Simulation summary

With PET-OMAD-S (machine-learned potential), we obtain for Cd2Al [#189] a C11 of 52.96 GPa, a C12 of 62.81 GPa, a C13 of 57.79 GPa, a C33 of 79.96 GPa and a C44 of -0.80 GPa.

Calculations on PdAuNiSn2 [#156] with r²SCAN (remark: without LO-TO splitting) yield a highest optical phonon frequency at Γ of 206 1/cm.

Calculations on RaNiBr6 [#166] (constrained to the RaPdBr6 lattice) with PBEsol yield a N(E) within ~0.2 eV of EF of 0.434 states/eV per atom.

With HSE06, we obtain for Nb2AuC [#160] a calculated energy gap of 0.00 eV.

With PBEsol, we obtain for ScSbO3 [#160] a K0 of 87 GPa.

With r2SCAN+SOC, we obtain for CaAg2Se2 [#164] a formation energy from the elements of -0.99 eV atom⁻¹.

Calculations on MoGeO2 [#12] (-3% (010) biaxial strain, out-of-plane dimension fixed) with MGGAC yield a N(E) within ~0.2 eV of EF of 0.312 states/eV per atom and an average Fermi velocity of 6.815 10⁵ m/s.

With SevenNet-0 (machine-learned potential), we obtain for Ca2CdAs2 [#36] a V/N of 26.1 Å³ per atom. Experimentally, it has a volume of 25.44 Å³/atom (296 K, diffraction).

Calculations on Nb5V [#12] with PET-OMAD-S (machine-learned potential) yield a lowest optical phonon frequency at Γ (imaginary shown as negative) of 105.9 1/cm.

Calculations on YIr2Ga2 [#139] with HSE06 (remark: without LO-TO splitting) yield a highest optical phonon frequency at Γ of 268 1/cm.

With r²SCAN, we obtain for YHf2TaO8 [I-4m2] (remark: doubtful) an electron effective mass m* of 1.39 m0.

Calculations on Zr4CdGa [#97] (-1% strain applied along the [110] axis) with PBEsol yield a V/N of 20.6 Å³ per atom.

With HISS, we obtain for Na2MnSnCl6 [#146] a total magnetic moment per atom of 0.50 μB per atom.

Calculations on V5Mg [#65] with HSE06 yield a lowest optical phonon frequency at Γ (imaginary shown as negative) of 136.2 1/cm.

With PBEsol, we obtain for GaAl3AsSb3 [#38] (at a pressure of 1 GPa) a lowest optical phonon frequency at Γ (imaginary shown as negative) of 42.48 1/cm.

Calculations on KCu3O2 [#164] with HSE06 yield a calculated energy gap of 2.75 eV.

Calculations on yttrium orthoaluminate (YAlO3) [#167] (+2.4% (0001) biaxial strain, out-of-plane dimension fixed) with HSE06 yield a calculated minimum direct band gap of 6.541 eV, an elastic strain energy of 19.24 meV per atom and an average in-plane stress (tensile positive) of 12.38 GPa.

With r²SCAN, we obtain for Li4AgCl5 [#160] (+2% strain applied along the [1-100] axis) an average transverse strain of -0.692 %.

With r²SCAN, we obtain for LuTiSbO6 [#149] (constrained to the LuHfSbO6 lattice) (remark: doubtful: two programs disagree under PBEsol) a static εr of 28.6.

With PBEsol, we obtain for Sr2SH2 [#164] a C13 of 28.93 GPa, a C33 of 82.03 GPa, a C44 of 32.03 GPa, a polycrystalline Poisson's ratio ν (Hill average) of 0.236, a longitudinal sound velocity vl (polycrystalline) of 4.934 km/s and a S-wave velocity of the polycrystalline material of 2.901 km/s.

With PBEsol, we obtain for ZrNiSi [#74] a N(E) within ~0.2 eV of EF of 0.925 states/eV per atom, a polycrystalline shear modulus in the Voigt-Reuss-Hill approximation of 103.8 GPa, a polycrystalline Young's modulus (Hill) of 261.4 GPa, a direction-averaged Drude plasma frequency of 3.011 eV, a direction-averaged ρλ of 15.31 10⁻¹⁶ Ω m² and a polycrystalline Poisson's ratio ν (Hill average) of 0.260.

With PET-MAD-S 1.6 (machine-learned potential), we obtain for LaAu2Si2 [I4/mmm] (remark: without LO-TO splitting) a highest optical phonon frequency at Γ of 477 1/cm.

With r²SCAN, we obtain for magnesium oxide (MgO) [#87] a V/N of 14.1 Å³ per atom. Experiment gives MgO (Fm-3m) a volume of 9.33 Å³/atom (diffraction).

With HSE06, we obtain for SrAl3Si [I4mm] (remark: doubtful) a N(E) within ~0.2 eV of EF of 0.314 states/eV per atom.

Calculations on SrCa3Zn6Ga2 [#160] with PET-OMat-S (machine-learned potential) yield a V/N of 21.4 Å³ per atom.

Calculations on Pb3S2Se [#164] with revTPSS yield a formation energy from the elements of -0.55 eV atom⁻¹.

With rVV10, we obtain for ordered GeS0.5Te1.5 [#8] a lowest optical phonon frequency at Γ (imaginary shown as negative) of 45.07 1/cm.

With SevenNet-l3i5+D3(BJ) (machine-learned potential), we obtain for Ga2NP [#115] a lowest optical phonon frequency at Γ (imaginary shown as negative) of 83.00 1/cm.

Calculations on Sn5PbSiO8 [Imm2] with PBEsol (remark: doubtful) yield a direction-averaged hole mass mh (harmonic mean) of 1.426 m0.

Calculations on Ba2IrZnN [#123] (+2% strain along the [110] axis, no transverse cell relaxation) with HSE06 yield a N(E) within ~0.2 eV of EF of 0.434 states/eV per atom, an elastic strain energy of 1.988 meV per atom and a uniaxial normal stress (compression negative) of 1.202 GPa.

Calculations on Mg3HfTi2Ir3Ga3 [#44] with HSE06 yield an average distance from Hf to its 8 nearest neighbors of 2.772 Å.

With LDA, we obtain for Rh2AlB2 [I4/mmm] a calculated energy gap of 0.00 eV.